Computed values

Ag2Ba4O (space group No. 11) was studied in r²SCAN, where its ΔHf equals -0.9 eV/atom. Within r²SCAN, a (20-21)-oriented surface of AlHf3 (space group No. 194) is found to have a surface energy of 2.0 J/m2. A (010)-oriented surface of NbAsO4 (space group No. 52) was studied in r²SCAN (remark: may be polar), where its surface energy equals 1.1 J/m2. Zn8HfSi7Sb16 (space group No. 82) was studied in HSEsol, where its net spin moment equals 0.0 Bohr magnetons per atom. Within HSE, VO(AsO4) (space group P21/c) is found to have a calculated minimum direct energy gap of 3.99 eV and a calculated band gap including spin-orbit coupling of 3.98 eV. When Ag3AsSe3 (R3c) is measured, the volume is 23.06 Å³/atom (diffraction). Ag3AsSe3 (space group No. 161) was studied in r²SCAN+rVV10, where its cell volume per atom equals 23 Å³/atom. A (0001)-oriented surface of FeNi8Tl7Na8F48 (space group No. 149) was studied in r²SCAN (remark: may be polar), where its surface energy equals 0.5 J/m2. Ga2Zr (space group No. 141) was studied in BEEF-vdW, where its net spin moment equals 0.0 Bohr magnetons per atom.